| formula | symmetry | theory | remark | result | measured |
|---|---|---|---|---|---|
| CdI2-type MnI2 | - | r2SCAN | - | computed minimum direct band gap 2.60 eV | MnI2 (P-3m1): band gap = 4.4 eV (film, 1 layer, scanning tunnelling microscopy and spectroscopy) |
| CdCl2-type NiI2 | R-3m, rhombohedral | B3LYP | it relaxed far from the starting structure; in its own antiferromagnetic order | magnetic moment per atom 0.00 Bohr magnetons per atom | - |
| A15 Mo3Si | Pm-3n, cubic | RPBE | - | bulk modulus B0 240 GPa | - |
| RbAuCl4 | C2/c, monoclinic | r2SCAN | - | computed minimum direct band gap 2.23 eV | - |
| Rb4Ge(P2Se6)2 | Pca21 | BLYP | it relaxed far from the starting structure | atomic volume 38.2 Å3/atom | volume = 30.18 Å³/atom (293 K, diffraction) |
| ScAu | Pm-3m, cubic | r2SCAN, corrected for spin-orbit coupling | - | enthalpy of formation -0.89 eV atom⁻¹ | formation enthalpy = -0.789 eV/atom |
| CaI2 | P-3m1 | r2SCANh | - | cell length a 4.520 Å; c-axis length 7.251 Å | a = 4.48 Å (CdI2 type) |
| 1T-ZrSe2 | P-3m1 | PBE | - | cell length a 3.798 Å; c-axis length 6.883 Å | a = 3.79, c = 6.18 Å (CdI2 type) |
| half-Heusler LiZnN | - | r2SCAN+rVV10 | - | atomic volume 9.5 Å3/atom | volume = 9.67 Å³/atom (diffraction) |
| L12 Zr3Al | - | HSE06 | - | elastic constant C33 162 GPa; elastic constant C44 80.3 GPa; elastic constant C66 80.3 GPa | - |
| K2SO4 | Pnma | BLYP | - | shear modulus (isotropic average) 11.1 GPa; effective isotropic Young modulus Y 28.6 GPa; aggregate Poisson's ratio 0.282; elastic constant C11 38.9 GPa; elastic constant C12 12.3 GPa; elastic constant C13 11.2 GPa | shear modulus = 17.4 GPa, Young's modulus = 44.1 GPa, Poisson's ratio = 0.27 |
| TlGaTe2 | I4/mcm, tetragonal | HSEsol | - | enthalpy of formation -0.43 eV atom⁻¹ | - |
| AgIO3 | Pca21, orthorhombic | LAK | - | cell length a 15.285 Å; b-axis lattice constant 7.658 Å; c-axis length 5.667 Å | a = 15.17, b = 7.265, c = 5.786 Å (diffraction, on the paper's own axes) |
| K2CuNbS4 | Fddd, orthorhombic | B3LYP | - | computed minimum direct band gap 3.54 eV | - |
| chalcopyrite CuGaTe2 | - | rev-vdW-DF2 | - | bulk modulus B0 50 GPa | bulk modulus = 51.5 GPa (from speeds of sound) |
| rock-salt SrS | Fm-3m, cubic | r2SCAN0 | - | cell length a 6.032 Å | a = 6.02 Å (cubic) |
| TiCoSn | F-43m | BLYP | - | atomic volume 18.3 Å3/atom | volume = 18.08 Å³/atom (diffraction) |
| CeWO4Cl | Pc, monoclinic | r2SCAN | in its own antiferromagnetic order | magnetic moment per atom 0.00 Bohr magnetons per atom | - |
| NaCeP2Se6 | P21/c, monoclinic | r2SCANh | - | magnetic moment per atom 0.10 Bohr magnetons per atom | - |
| V2GeC | P63/mmc, hexagonal | vdW-DF-cx | - | shear modulus (isotropic average) 109 GPa; effective isotropic Young modulus Y 275 GPa; aggregate Poisson's ratio 0.265; elastic constant C11 305 GPa; elastic constant C12 133 GPa; elastic constant C13 145 GPa | - |
| wulfenite (PbMoO4) | - | r2SCANh | - | static k value 29.8 | static permittivity = 40.6 (along c, 297.5 K) |
| portlandite (Ca(OH)2) | - | BLYP | - | atomic volume 12.1 Å3/atom | volume = 11.04 Å³/atom (diffraction) |
| Pd2Si | P-62m, hexagonal | PET-MAD (a learned potential that was trained on r2SCAN), at its own relaxed structure and not DFT's | - | atomic volume 14.1 Å3/atom | volume = 13.94 Å³/atom (diffraction) |
| CuP2 | P21/c, monoclinic | AM05 | - | computed band gap Eg 0.73 eV | band gap = 1.51 eV (optical absorption edge at room temperature) |
| α-KHF2 | I4/mcm, tetragonal | rVV10 | without LO-TO splitting | maximum zone-center phonon frequency (no LO-TO splitting) 1395 cm^-1 | highest zone-centre phonon = 1450 cm⁻¹ (infrared absorption between 90 and 293 K) |
| marcasite FeTe2 | - | BEEF-vdW | - | atomic volume 21.7 Å3/atom | volume = 21.44 Å³/atom (diffraction) |
| Ti2Ga | P63/mmc, hexagonal | rev-vdW-DF2 | - | cell length a 4.504 Å; c-axis length 5.414 Å | a = 4.51 Å (NiAs type) |
| pyrophanite (MnTiO3) | R-3, rhombohedral | r2SCAN+U | - | computed band gap Eg 2.64 eV | - |
| diamond (C) | - | PBEsol | - | static k value 5.9 | static permittivity = 5.5 (diamond, undoped) |
| monoclinic Na3AlF6 | - | r2SCAN+D4 | - | cell length a 5.339 Å; b-axis lattice constant 5.574 Å; c-axis length 9.332 Å; β 124.55 ° | a = 5.414 Å (monoclinic alpha phase, 295 K, P21/n setting, diffraction, on the paper's own axes) |
| ferroelectric LiNbO3 | R3c | optB86b-vdW | - | enthalpy of formation -2.74 eV atom⁻¹ | formation enthalpy = -1338 kJ/mol |
| hexagonal close-packed Tc | - | B3LYP | - | atomic volume 14.5 Å3/atom | volume = 14.30 Å³/atom (diffraction) |